Within r2SCAN+rVV10, SnCdAs2 (P3m1) is found to have an average volume per atom of 28.3 Å^3/atom.

Tl2Mg4Cd2Te7 (I-4m2) was studied in r2SCAN meta-GGA, where its average volume per atom equals 34.4 Å^3/atom.

Within r2SCAN+rVV10, ScGeSe3 (P-31m) is found to have an average volume per atom of 25.0 Å^3/atom.

Within r2SCAN+rVV10, NH4Mo6S12·3NH3 (Pc) is found to have an average volume per atom of 14.3 Å^3/atom.

orthorhombic GeS2 (Fdd2) was studied in r2SCAN+rVV10, where its average volume per atom equals 25.3 Å^3/atom. Experiment gives it a volume of 24.82 Å³/atom (diffraction).

Within r2SCAN+rVV10, Pa2O3(OH)4·5H2O (C2) is found to have an average volume per atom of 10.0 Å^3/atom.

Within r2SCAN+rVV10, Hf4Ge6SbTe (Amm2) is found to have an average volume per atom of 19.1 Å^3/atom.

AcGaO3 (R-3c) was studied in r2SCAN+U, where its average volume per atom equals 12.3 Å^3/atom.

Pt2YCa2 (R-3) was studied in r2SCAN meta-GGA, where its average volume per atom equals 25.0 Å^3/atom.

Within r2SCAN meta-GGA, W2Rb3O8 (P-1) is found to have an average volume per atom of 18.4 Å^3/atom.

Within B3LYP, Rh15Ir(BO3)16 (R-3) is found to have an average volume per atom of 9.2 Å^3/atom.

Within r2SCAN meta-GGA, Ti8O15 (C2/m) is found to have an average volume per atom of 11.4 Å^3/atom. As measured, Ti8O15 (P-1) has a volume of 10.51 Å³/atom (diffraction).

Ti5NbC4 (C2/m) was studied in r2SCAN meta-GGA, where its average volume per atom equals 12.3 Å^3/atom.

Within r2SCAN meta-GGA, SrIr4In2Ge4 (I-42m) is found to have an average volume per atom of 19.2 Å^3/atom.

Pb26RbSe26F (Fm-3m) was studied in r2SCAN meta-GGA, where its average volume per atom equals 29.4 Å^3/atom.

Within r2SCAN+rVV10, NiMg3SbTe2 (R3m) is found to have an average volume per atom of 22.8 Å^3/atom.